First-principles data

Hf2TiCN2 (P-3m1, trigonal) by PW91 -> calculated E_gap 0.0 eV
NaLi2F3 (Immm, orthorhombic) by GGA-PBEsol -> calculated E_gap 7.5 eV
GaScInN3 (I4mm, tetragonal) by r2SCAN meta-GGA (remark: doubtful) -> average electron effective mass 0.38 mₑ
TiS2 (I41/amd) by SevenNet-0 (machine-learned potential) -> formation enthalpy -1.2 eV/atom [experimental value: TiS2 (P-3m1): formation enthalpy -407 kJ/mol (powder, thermochemical tables of Kubaschewski et al.)]
PbFCl-type SrFI by PET-OMAD-S (machine-learned potential) (remark: without LO-TO splitting) -> highest-frequency Γ mode without LO–TO splitting 281 cm^-1
rock-salt CaSe (Fm-3m) by GGA-PBEsol -> mean atomic volume 25 Å³/atom
AlB2-type ZrB2 (P6/mmm), -0.8% uniaxial strain along [11-20] by GGA-PBE -> mean atomic volume 10 Å³/atom [experimental value: unstrained ZrB2 (P6/mmm): volume 10.18 Å³/atom (diffraction)]
zinc-blende boron monoarsenide, at 4 GPa by GW (G₀W₀@PBE) -> calculated direct gap Eg,dir 4.157 eV [experimental value: BAs (zinc blende, F-43m) at ambient pressure: smallest direct gap 4.12 eV (300 K, spectroscopic ellipsometry)]